According to PBEsol, CaO$_{6}$SrTi$_{2}$ [R3m] has a volume of 11.7 Å³ per atom.
According to rigid-ion Morse (force field), O$_{3}$SrTi [Amm2] (remark: doubtful) has a volume of 12.1 Å³ per atom. Experimentally, O3SrTi (Pm-3m) has a volume of 11.85 Å³/atom (diffraction).
At the MS2 level, Ge$_{2}$W [I4/mmm] shows a volume of 14.8 Å³ per atom.
At the PBEsol level, AgO$_{3}$V [Fd-3m] shows a volume of 12.0 Å³ per atom. In experiments on AgO3V (C2/c), the volume is 14.08 Å³/atom (diffraction).
At the PBE level, FeGa$_{8}$Lu$_{2}$ [P4/mmm] shows a volume of 17.7 Å³ per atom.
At the LDA level, LaO$_{6}$Sc$_{2}$Y [Cm] (biaxial ε$_{∥}$ = -1%, (001) plane) shows a volume of 12.6 Å³ per atom.
According to PET-OMAD-S (machine-learned potential), Si$_{5}$Sn [P3m1] has a volume of 22.1 Å³ per atom.
According to AM05, F$_{3}$In [Pm-3m] has a volume of 18.3 Å³ per atom. Measurements on F3In (R-3c) find a volume of 15.19 Å³/atom (diffraction).
At the LDA level, GeMnSSe [Pmn2$_{1}$] shows a volume of 18.5 Å³ per atom.
According to MACE-MPA-0 (machine-learned potential), Au$_{2}$In$_{3}$Pd$_{2}$Sn [Amm2] (uniaxial strain ε = +1.2% along [001]) has a volume of 20.5 Å³ per atom.
At the PBE level, Al$_{3}$AsSb$_{2}$ [Imm2] shows a volume of 27.9 Å³ per atom.
At the PBE+U level, F$_{6}$GaMnRb [Imma] shows a volume of 16.6 Å³ per atom.
According to PBEsol, vacancy-ordered double perovskite Cl$_{6}$Cs$_{2}$Pt (uniaxial strain ε = -0.5% along [111]) has a volume of 29.4 Å³ per atom. Experiment gives unstrained Cl6Cs2Pt (Fm-3m) a volume of 29.35 Å³/atom (diffraction).
At the PBEsol level, CuIn$_{5}$Se$_{8}$ [P-42m] shows a volume of 27.1 Å³ per atom.
According to MS2, α-Al2O3 [R-3c] has a volume of 8.5 Å³ per atom. Experiment gives it a volume of 8.50 Å³/atom (diffraction).
At the PBE level, In$_{2}$NS [R-3m] shows a volume of 17.4 Å³ per atom.
According to PBEsol, A15 Nb$_{3}$Pt [Pm-3n] (pressure: 2 GPa) has a volume of 16.7 Å³ per atom. Measurements on Nb3Pt (Pm-3n) at ambient pressure find a volume of 17.13 Å³/atom (diffraction).
According to PBEsol, C$_{5}$HfSi$_{4}$ [P3m1] has a volume of 11.3 Å³ per atom.
At the PBE level, Cl$_{2}$NaTl [P4/mmm] shows a volume of 25.9 Å³ per atom.
At the PET-OMat-S (machine-learned potential) level, CdHgS$_{2}$ [Pmm2] (biaxial ε$_{∥}$ = -1%, (100) plane) shows a volume of 26.3 Å³ per atom.
At the LDA level, MgZnTe2 [P3m1] shows a volume of 30.1 Å³ per atom.
According to MACE-MPA-0 (machine-learned potential), AlGa$_{2}$InO$_{6}$ [R3] (uniaxial strain ε = -1.5% along [1-100]) has a volume of 10.3 Å³ per atom.
According to r2SCAN, AlCl2 [Pnna] has a volume of 29.7 Å³ per atom.
At the PBE level, AsIn$_{2}$P [P-4m2] shows a volume of 28.3 Å³ per atom.
At the PBE level, S$_{2}$Zr [Pbcn] shows a volume of 22.6 Å³ per atom.
At the rev-vdW-DF2 level, S$_{2}$Sb$_{2}$SnTe$_{2}$ [R3m] (biaxial ε$_{∥}$ = -1.2%, (0001) plane) shows a volume of 27.7 Å³ per atom.
According to MACE-MPA-0 (machine-learned potential), cubic Laves phase Ir$_{2}$Y (biaxial ε$_{∥}$ = -1.5%, (001) plane) has a volume of 17.9 Å³ per atom. In the lab, unstrained Ir2Y (Fd-3m) shows a volume of 17.75 Å³/atom (diffraction).
According to r2SCAN, GeS$_{3}$SeSn [P1] has a volume of 27.5 Å³ per atom.
According to MACE-MPA-0 (machine-learned potential), GeO$_{8}$Si$_{2}$Sn [Cmmm] (pressure: 10 GPa) has a volume of 9.2 Å³ per atom.
At the SevenNet-l3i5 (machine-learned potential) level, Bi2O2Te [I4/mmm] shows a volume of 20.8 Å³ per atom.
According to PBEsol, Ga3Al2Sb3Bi2 [R3m] has a volume of 30.0 Å³ per atom.
At the PBEsol level, Nb$_{2}$O$_{6}$Yb [P4/mmm] shows a volume of 13.1 Å³ per atom.